With r2SCAN, we obtain for SrMgCu2Ag2 [P-3m1] (at the lattice parameters of SrMgCu2Zn2) a nearest-neighbor distance averaged over all atoms of 2.684 Å and an average Ag-site bond length (7 nearest neighbors) of 2.684 Å.
Calculations on LiBeZrAu [F-43m] with HSE06 yield a theoretical Eg of 1.22 eV.
Calculations on AgBiW2O8 [I-4] with PBEsol yield a volume per atom of 13.2 A^3/atom.
Calculations on Cr3Si-type Nb3Rh with PBEsol yield a volume per atom of 16.6 A^3/atom. Measurements on it find a volume of 16.73 Å³/atom (diffraction).
Calculations on LuClI2 [P2_1/m] with r2SCAN+D3(BJ) yield a volume per atom of 34.4 A^3/atom.
Calculations on Pb2CaSbBr2Cl [P4/mmm] with PBEsol yield an electronic DOS in a window of about ±0.2 eV centered on the Fermi energy of 0.131 states/eV per atom, a Hill shear modulus of 14.00 GPa, a polycrystalline Young's modulus (Hill) of 37.11 GPa, an elastic modulus C11 of 84.92 GPa, an elastic modulus C12 of 14.43 GPa and an elastic modulus C13 of 10.96 GPa.
With HSE06, we obtain for anatase TiO2 a theoretical Eg^dir of 3.986 eV. As measured, TiO2 (I41/amd) has a smallest direct gap of 3.98 eV (anatase, experiment quoted from earlier work).
With PBEsol, we obtain for VTi3Si2Ge2 [Pm] an electronic DOS in a window of about ±0.2 eV centered on the Fermi energy of 0.611 states/eV per atom, a Hill shear modulus of 79.22 GPa, a polycrystalline Young's modulus (Hill) of 202.4 GPa, a VRH Poisson's ratio of 0.277, a longitudinal sound speed in the polycrystalline material of 6.776 km s⁻¹ and an isotropic aggregate VS of 3.761 km s⁻¹.
Calculations on ordered Sn0.25Si0.75 [Imm2] with r2SCAN (remark: without LO-TO splitting) yield a highest phonon wavenumber at q = 0 (without LO–TO splitting) of 468 cm⁻¹.
With LDA, we obtain for PdSi2 [Fm-3m] a lowest optical-branch frequency at the BZ center (negative for an imaginary mode) of 251.8 cm⁻¹.
With MACE-MPA-0 (machine-learned potential), we obtain for SrBO3 [P1] (remark: without LO-TO splitting) a highest phonon wavenumber at q = 0 (without LO–TO splitting) of 1384 cm⁻¹.
With r2SCAN+rVV10, we obtain for 3R-MoTe2 [R3m] (at 1.5 GPa) a volume change of -3.790 %.
With r2SCAN, we obtain for alpha-cristobalite SiO2 [P41212] (+1% biaxial strain in the (110) plane) a volume per atom of 14.6 A^3/atom. Experimentally, unstrained SiO2 (P41212) has a volume of 14.27 Å³/atom (296 K, diffraction).
Calculations on In3AsSb2 [P-4m2] with OFR2 yield a volume per atom of 32.2 A^3/atom.
With r2SCAN, we obtain for ordered GaP0.4As0.4Sb0.2 [R3m] (at 6 GPa) a cell length a of 3.916 Å, a lattice parameter c of 48.13 Å, a density of 5.318 g/cm^3, a nearest-neighbor distance averaged over all atoms of 2.365 Å, a shortest Ga–neighbor distance in the first coordination shell of 2.298 Å and a maximum first-shell Ga–neighbour separation r_max of 2.574 Å.
Calculations on VMn2Al [Fm-3m] with r2SCAN (remark: doubtful) yield a density of 5.623 g/cm^3, a nearest-neighbor distance averaged over all atoms of 2.621 Å, a cell length a of 6.054 Å and an average Mn-site bond length (8 nearest neighbors) of 2.621 Å. When VMn2Al (Fm-3m) is measured, a = 5.897 Å (L2_1 Heusler, polycrystal, 298 K, annealed, X-ray diffraction).
With PBEsol, we obtain for Fr2MnI2Cl4 [I4/mmm] a lowest optical-branch frequency at the BZ center (negative for an imaginary mode) of 32.45 cm⁻¹.
With r2SCAN, we obtain for TaRh2 [Cmcm] (ε_biax = -3.6% in the (010) plane) a lowest optical-branch frequency at the BZ center (negative for an imaginary mode) of 91.61 cm⁻¹.
With PBEsol, we obtain for Mg8Sr3Er [P-4m2] a density of 2.946 g/cm^3, a nearest-neighbor distance averaged over all atoms of 3.272 Å, a cell length a of 6.277 Å, a lattice parameter c of 8.935 Å, a mean interatomic distance between strontium and its 16 nearest neighbouring atoms of 3.739 Å and a mean interatomic distance between erbium and its 16 nearest neighbouring atoms of 3.699 Å.
Calculations on beta-Si3N4 [P6_3/m] (-2.25% [11-20] uniaxial strain) with GFN1-xTB (tight binding) yield a theoretical Eg^dir of 5.319 eV. Experiment gives unstrained Si3N4 (c (cubic), Fd-3m) a band gap of 4.8 eV.
With HSE06, we obtain for Nb4Mo3Ru [Pmmm] a lowest optical-branch frequency at the BZ center (negative for an imaginary mode) of 96.66 cm⁻¹.
Calculations on Sc3Br2ClI6 [Cm] with LDA yield a highest zone-center phonon frequency of the computed cell of 436.2 cm⁻¹.
With MN15-L, we obtain for rocksalt BaO [Fm-3m] a theoretical Eg of 2.00 eV. When BaO (Fm-3m) is measured, the band gap is 3.8 eV (cubic, 300 K).
Calculations on ordered Ga0.5Al0.5Se0.5S0.5 [P3m1] (ε_biax = -2% in the (0001) plane) with PBEsol on HSE06 bands + spin-orbit coupling yield a one-third of the trace of the electron mobility tensor at 300 K of 60.34 cm²/(V s), a mean μe in the strained plane at 300 K of 57.30 cm²/(V s), an electron mobility μe normal to the strain plane at 300 K of 66.43 cm²/(V s), a Tr(μh)/3 at T = 300 K of 41.71 cm²/(V s), an in-plane averaged hole mobility μh (strained plane, T = 300 K) of 11.66 cm²/(V s) and a hole mobility μh normal to the plane of strain at 300 K of 101.8 cm²/(V s).